Simulation summary

Formula, Symmetry, System, Functional, Remark, Result, measured
molybdenum(III) sulfide (Mo₂S₃), P2₁/m, "+1.5% uniaxial deformation along [010], cell otherwise fixed", r²SCAN, -, electronic density of states near the Fermi level (within about 0.2 eV) 0.419 states/eV per atom, -
CaCu5-type Co₅Y, -, +2.25% shear deformation between [112̄0] and [11̄00], GGA-PBEsol, -, electronic density of states near the Fermi level (within about 0.2 eV) 1.570 states/eV per atom; spin polarisation near the Fermi level -76.38 %; largest single-site spin moment (m_max) 1.469 μB; elastic strain energy 0.990 meV/atom; tangential stress 1.148 GPa, "unstrained Co5Y (P6/mmm): ordered moment = 1.72 μB (for Co, polarized neutron diffraction)"
Hf2GaC, R3m, -, SCAN+rVV10, "doubtful: the average over energy may be far from the value at the Fermi level itself, and can even change the other way", electronic density of states near the Fermi level (within about 0.2 eV) 0.245 states/eV per atom, -
Cu₇Rh₂, Fmmm, -, r²SCAN, -, electronic density of states near the Fermi level (within about 0.2 eV) 0.659 states/eV per atom; Voigt–Reuss–Hill shear modulus 55.74 GPa; VRH Young's modulus 151.9 GPa; polycrystalline Poisson's ratio ν (Hill average) 0.362; v_L (polycrystal) 5.092 km s⁻¹; v_t (polycrystal) 2.365 km s⁻¹, -
ZnAu₃Y₄, P4/mmm, (001) in-plane biaxial strain of -1%, HSE, -, electronic density of states near the Fermi level (within about 0.2 eV) 0.463 states/eV per atom; elastic strain energy 2.260 meV/atom; mean in-plane stress σ_∥ (positive = tensile) -1.468 GPa, -
Ru₃WZr₂Si₃, Amm2, -, r²SCAN, -, electronic density of states near the Fermi level (within about 0.2 eV) 0.541 states/eV per atom, -
RbMnSb, P4/nmm, on the lattice of RbMnAs, LDA, doubtful: it relaxed to a cell whose proportions differ from the given one's by over 8%, "electronic density of states near the Fermi level (within about 0.2 eV) 0.633 states/eV per atom; largest single-site spin moment (m_max) 2.516 μB; magnetocrystalline anisotropy energy (positive for an easy axis) 0.283 meV/atom; MCA energy density (+ easy axis, − easy plane) 1.622 MJ/m³; orbital moment of the most magnetic element 0.040 μB", "unstrained RbMnSb (P4/nmm): ordered moment = 4.22 μB (for Mn, at 9.9 K, by neutron diffraction)"
SnZr₄C₂Se, P6̄m2, (0001) in-plane biaxial strain of -1.5%, HSE03, -, electronic density of states near the Fermi level (within about 0.2 eV) 0.322 states/eV per atom, -
AsSe, P63/mmc, at 4.5 GPa, r²SCAN, doubtful, electronic density of states near the Fermi level (within about 0.2 eV) 0.497 states/eV per atom, -
Al₂Cu₅Ca₂, P4/mmm, -, optPBE-vdW, doubtful, electronic density of states near the Fermi level (within about 0.2 eV) 0.511 states/eV per atom, -
Ta2Nb7, C2/m, at 2 GPa, LDA, -, electronic density of states near the Fermi level (within about 0.2 eV) 1.449 states/eV per atom, -
Au₂Nb₃Ti₃, R32, -, PBEsol+SOC, -, electronic density of states near the Fermi level (within about 0.2 eV) 0.678 states/eV per atom, -
Y2ScIrIn3Sn2, Amm2, -, MS-PBEl, -, electronic density of states near the Fermi level (within about 0.2 eV) 0.292 states/eV per atom, -
InPtHf, P6̄2m, -, v2-sregTM, -, electronic density of states near the Fermi level (within about 0.2 eV) 0.279 states/eV per atom, -
iridium diboride (IrB₂), Pmmn, -, r²SCAN, -, electronic density of states near the Fermi level (within about 0.2 eV) 0.260 states/eV per atom, -
Sn₂Mn₂Ba, I4/mmm, -, HSE12, -, electronic density of states near the Fermi level (within about 0.2 eV) 0.092 states/eV per atom; largest single-site spin moment (m_max) 4.620 μB, -
Tl₂AsGeH, P2₁/m, -, SCAN, -, electronic density of states near the Fermi level (within about 0.2 eV) 0.189 states/eV per atom, -
CaLa2IrO6, R-3, -, r²SCAN, -, electronic density of states near the Fermi level (within about 0.2 eV) 0.474 states/eV per atom; spin polarisation near the Fermi level -99.70 %; largest single-site spin moment (m_max) 0.541 μB, -
NiRu₄Si₅, C2/m, -, N12, -, electronic density of states near the Fermi level (within about 0.2 eV) 0.561 states/eV per atom, -
AlSnIr₂Fe₂Ti₂, P4̄m2, -3% uniaxial deformation along [110], WC, -, electronic density of states near the Fermi level (within about 0.2 eV) 0.317 states/eV per atom; spin polarisation near the Fermi level 68.76 %; largest single-site spin moment (m_max) 0.592 μB, -
gamma-MoC, P-6m2, "+1.5% biaxial strain in the (0001) plane, other dimensions held", HSE, -, electronic density of states near the Fermi level (within about 0.2 eV) 0.165 states/eV per atom; Fermi-surface average of v_F 6.096 10⁵ m/s, -
Sr2IrPtGa4, Amm2, +1.5% biaxial strain in the (001) plane, HSE, -, electronic density of states near the Fermi level (within about 0.2 eV) 0.290 states/eV per atom, -
Y2Sn3Si2, C2/m, -, LDA, -, electronic density of states near the Fermi level (within about 0.2 eV) 0.478 states/eV per atom, -
Pd₈TeSe, C2, -, r²SCAN+rVV10, -, electronic density of states near the Fermi level (within about 0.2 eV) 0.657 states/eV per atom, -
Ru₄Pt₅Rh, P4/mmm, -, HSE, doubtful, electronic density of states near the Fermi level (within about 0.2 eV) 1.011 states/eV per atom, -
PtRuGe₂Si₂, R3̄m, -, MVS, -, electronic density of states near the Fermi level (within about 0.2 eV) 0.386 states/eV per atom, -
TiMoTe₄, P2/m, -, r²SCAN+rVV10, "doubtful: a missing or small moment may come from starting with too little spin, or none", electronic density of states near the Fermi level (within about 0.2 eV) 0.643 states/eV per atom, -
CuAu-type IrNb, -, +2% uniaxial deformation along [001], GGA-PBEsol, -, "electronic density of states near the Fermi level (within about 0.2 eV) 0.879 states/eV per atom; Fermi-surface average of v_F 6.087 10⁵ m/s; σ (uniaxial, tension positive) 5.871 GPa", -
Sn₄ZnPt₃La₂, P4̄m2, "biaxially strained by +3% in the (001) plane, cell otherwise fixed", r²SCAN, -, electronic density of states near the Fermi level (within about 0.2 eV) 0.419 states/eV per atom; mean in-plane stress σ_∥ (positive = tensile) 5.559 GPa, -
Sc2Cu4SiGeC2, Amm2, -, AM05, -, electronic density of states near the Fermi level (within about 0.2 eV) 0.418 states/eV per atom, -
Ru7Ni, P2/m, on the lattice of Fe7Ni, r²SCAN, -, electronic density of states near the Fermi level (within about 0.2 eV) 1.063 states/eV per atom, -
InAl3PBi3, Pmm2, -, SCAN+rVV10, -, electronic density of states near the Fermi level (within about 0.2 eV) 0.033 states/eV per atom, -